Calculated properties

PBE predicts that SnSi$_4$C$_5$ in I-4 has a formation enthalpy of 0.0 eV/atom.
MACE-MPA-0+D3(BJ) (machine-learned potential) predicts that cubic CsO$_4$Cl (ε_[110] = -0.5%, uniaxial) has an elastic strain energy of 0.018 meV/atom and a uniaxial stress (tension positive) of -0.053 GPa.
PBE predicts that NbTiC$_2$ in P4/mmm (1.5 GPa) has a volume strain ε$_V$ of -0.534 %.
PBE gives HfSiC$_2$ in P3m1 (-1.5% isotropic strain within the (0001) plane) a calculated smallest direct gap of 0.910 eV.
PBE predicts that Mg$_2$AsH in P4/mmm has a density of electronic states g(E) within roughly 0.2 eV on either side of the Fermi level of 0.089 states/eV per atom, a Voigt–Reuss–Hill shear modulus of 38.96 GPa, a VRH-averaged elastic modulus E of 95.54 GPa, a C11 of 112.9 GPa, a C12 of 45.81 GPa and a C13 of 15.10 GPa.
PBE predicts that ZrGeSi2O8 in Pm has a cell volume per atom of 10 Å³ per atom.
PBE gives Co$_5$Mn$_3$ in Im-3m a calculated electronic band gap of 0.0 eV.
As measured, Co (Fm-3m) has a density of 8.7 g/cm³ (β, fcc (A1), 291 K) and a = 3.552 Å (α, fcc, phase stable above 400 C). PBE gives fcc Co a volumetric mass density of 9.020 g/cm^3, an avg. NN distance r$_{NN}$ of 2.485 Å, a length of lattice vector a of 3.514 Å and an average nearest-neighbor distance at the 12-coordinate Co site of 2.485 Å.
LDA gives Si$_2$CGe in P3m1 (4 GPa) a density of electronic states g(E) within roughly 0.2 eV on either side of the Fermi level of 0.274 states/eV per atom.
PBE predicts that MnP-type NiSi in Pnma (+1.2% isotropic strain within the (100) plane) has a longest Si–neighbour distance in the first coordination sphere of 2.693 Å and an ε$_{zz}$ (z normal to the (100) plane) of -0.870 %.
PBEsol predicts that NbTaLi$_2$O$_6$ in R-3 (ε_[11-20] = +2%, uniaxial) has a cell volume per atom of 11 Å³ per atom.
PBEsol gives SnSi$_3$ in R-3m a cell volume per atom of 25 Å³ per atom.
MACE-MPA-0 (machine-learned potential) gives GeC$_5$Si$_2$ in Cm (ε_[100] = -1%, uniaxial) a cell volume per atom of 10 Å³ per atom.
PBEsol gives In$_5$P$_3$As$_2$ in R3m (ε_[0001] = +1%, uniaxial) an avg. transverse strain ε$_T$ of -0.212 %.
PBEsol predicts that MoReTe4 in P-6m2 (at 3 GPa) has a magnetic moment per atom of 0.1 μ_B/atom.
PBEsol gives HgMnSSe in P3m1 (2 GPa) a magnetic moment per atom of 1.2 μ_B/atom.
Stillinger-Weber (force field) gives Zn$_4$S$_2$SeTe in P3m1 (P3m1 ordering, 40% unlike pairs) a cell volume per atom of 23 Å³ per atom.
PBE predicts that TaMo2N3 in P-3m1 (+0.75% biaxial strain in the (10-10) plane) has a density of electronic states g(E) within roughly 0.4 eV on either side of the Fermi level of 0.421 states/eV per atom.
r²SCAN gives AlIn$_2$As$_3$ in P3m1 (remark: without LO-TO splitting) a top zone-centre optical mode of 358 cm⁻¹.
r²SCAN gives Ru$_4$NbTa$_3$ in Pmmm a cell volume per atom of 16 Å³ per atom.
PBEsol gives Ru$_2$BaP$_2$ in I4/mmm a formation enthalpy of -1.0 eV/atom.
rVV10 gives PtHfS$_4$ in P2/m (-1.5% isotropic strain within the (100) plane) an elastic strain energy of 4.520 meV/atom and an average in-plane stress (tensile positive) of -2.209 GPa.
In the lab, unstrained LiTaO3 (R3c) shows a volume of 10.57 Å³/atom (293 K, diffraction). PET-OMat-S (machine-learned potential) predicts that ferroelectric LiTaO3 in R3c (+2.4% biaxial strain in the (0001) plane) has a cell volume per atom of 11 Å³ per atom.
Experimentally, unstrained Ga2CdS4 (I-4) has a hole mass of 0.59 m_e (single crystal, 10 K, analysis of measured exciton spectra). mBJ predicts that Ga$_2$CdS$_4$ in Fd-3m (ε_[001] = +1.2%, uniaxial) (remark: doubtful) has a m$_h$* (harmonic average over directions) of 0.830 m0.
PBEsol gives MoZrN$_2$ in P-3m1 a cell volume per atom of 11 Å³ per atom.
LDA predicts that MoSeTe in P-6m2 (-1.2% isotropic strain within the (0001) plane) has a calculated electronic band gap of 0.5 eV.
LDA predicts that GaAlO$_3$ in R3c (+2.4% isotropic strain within the (0001) plane) has a frequency of the lowest Γ-point optical mode (negative values denote imaginary frequencies) of 190.2 cm⁻¹, a mean electronic dielectric constant ε$_∞$ of 3.827, a direction-averaged n(0) of 1.956 and an optical anisotropy Δn (n$_e$ − n$_o$) of -0.054.
PBE gives B$_4$Sb$_2$AsP in P-42m an electron effective mass of 0.32 m0.
r²SCAN gives VTl$_2$I$_6$O$_{18}$ in P-1 a maximum local spin moment of 0.990 μB.
PBEsol predicts that a sheet of Sb2Se2Te (-1.6% biaxial strain in its plane) (remark: doubtful) has a VBM depth below vacuum of 5.2 eV.
PBE predicts that Fe$_2$Cr$_2$C in P4/mmm (remark: doubtful: the average over energy may be far from the value at the Fermi level itself, and can even change the other way) has a density of electronic states g(E) within roughly 0.2 eV on either side of the Fermi level of 0.902 states/eV per atom.
PET-OMat-S (machine-learned potential) predicts that Cd5HgSe5Te in P3m1 has a bulk modulus of 41 GPa.